BaCaVO₄ (I4mm) (-3% biaxial strain parallel to (100)) was studied in PET-OMat-S (machine-learned potential), where its volume equals 13.9 A^3/atom.
Within PBE+U, Na₃Cr₂FeO₆ (C2/m) is found to have a largest local spin magnetic moment μ_spin of 4.270 μ_B.
Within PBEsol, InCrO3 (Pnma) (remark: not the ground state) is found to have a computed band gap of 0.20 eV.
Cd₃Mn₂Te₅ (R3̄m) was studied in MACE-MPA-0 (machine-learned potential) (remark: not the ground state), where its bulk elastic modulus equals 44 GPa.
Within SCAN, YSc3InN5 (Imm2) is found to have a computed band gap of 0.98 eV.
Within PBE, rock-salt indium(III) nitride (Fm3̄m) is found to have a volume of 13.0 A^3/atom. In the lab, InN (P63mc) shows a volume of 15.39 Å³/atom (diffraction).
Rb₂VPAs (Immm) was studied in PBEsol, where its volume equals 27.3 A^3/atom.
Within PBE, Si₄GeC₃ (Cm) is found to have a lattice constant a of 12.39 Å, a b lattice parameter of 3.218 Å, a c-axis length of 5.806 Å, a crystal density of 3.574 g/cm3, an average nearest-neighbour interatomic distance of 1.968 Å and a cell angle beta (conventional cell) of 117.5 °.
Within SevenNet-0+D3(BJ) (machine-learned potential), ordered HgCl₀.₅I₀.₅ (I4mm) (+2% [110] uniaxial strain) is found to have an energy relative to the unstrained structure of 0.931 meV per atom and a uniaxial stress σ (positive in tension) of 0.457 GPa.
Within MACE-MPA-0 (machine-learned potential), In2Ga2AlP5 (R3m) is found to have a formation enthalpy of -0.36 eV atom⁻¹.
A two-dimensional crystal of Sn₂Ge₂Se₅S₃ (biaxial strain ε_∥ = -1.2%) was studied in GLLB-SC, where its harmonic mean of the directional hole effective masses equals 0.376 m₀.
Li2TaSbO6 (R3) was studied in PBE, where its conduction-band effective mass equals 0.68 m₀.
SnGe3 (P3m1) (+3% shear strain between [1-100] and [0001]) was studied in PBE, where its mean density of states in a window of roughly ±0.2 eV centred on E_F equals 0.086 states/eV per atom, its energy relative to the unstrained structure equals 2.139 meV per atom and its shear component of the stress tensor equals 0.847 GPa.
BaCaHf₂O₆ (I4̄2m) (constrained to the SrCaHf₂O₆ lattice) was studied in r²SCAN+rVV10 (remark: doubtful), where its harmonic mean of the directional hole effective masses equals 1.280 m₀.
zirconium orthosilicate (Pmc2₁) was studied in PBEsol, where its crystal density equals 2.959 g/cm3, its average nearest-neighbour interatomic distance equals 1.754 Å, its lattice constant a equals 5.966 Å, its b lattice parameter equals 8.257 Å, its c-axis length equals 4.176 Å and its average distance from the Zr site to its 4 nearest neighbors equals 2.023 Å. Experiment gives ZrSiO4 (zircon, I41/amd) a density of 4.69 g/cm³ (298 K).
Within MACE-MPA-0 (machine-learned potential), Li₄WO₄ (I4/m) (remark: doubtful: it relaxed to a cell whose proportions differ from the given one's by over 8%) is found to have an elastic constant C44 of 38.60 GPa, a ν_H of 0.263, a longitudinal sound speed in the polycrystalline material of 5.551 km/s, a transverse acoustic velocity v_T in polycrystalline form of 3.150 km/s and an elastic Debye temperature θ_D of 461.4 K.
A two-dimensional crystal of SnPtS₄ (biaxial strain ε_∥ = +0.5%) was studied in HSE06, where its CBM depth below vacuum equals 4.65 eV.
Within PBEsol, 2H-gallium(III) phosphide is found to have a volume of 20.6 A^3/atom. In the lab, GaP (F-43m) shows a volume of 20.24 Å³/atom (diffraction).
MgB₂Br₈ (P3̄m1) was studied in LDA, where its harmonic mean of the directional hole effective masses equals 2.922 m₀.
Within MEAM (force field), FeCo₂Ni (P4/mmm) (-2% [100] uniaxial strain) is found to have a volume of 11.2 A^3/atom.
Within PBEsol, dhcp aluminum is found to have a mean density of states in a window of roughly ±0.2 eV centred on E_F of 0.406 states/eV per atom and a Fermi velocity averaged over the Fermi surface of 12.97 10⁵ m/s.
SrSnHf₂O₆ (P4/mmm) was studied in PBE+U, where its volume equals 14.2 A^3/atom.
Within LDA, AlP₂N₃ (C2/m) is found to have a mean density of states in a window of roughly ±0.4 eV centred on E_F of 0.159 states/eV per atom.
Within PBE, KLiHI (P4mm) is found to have a volume of 28.3 A^3/atom.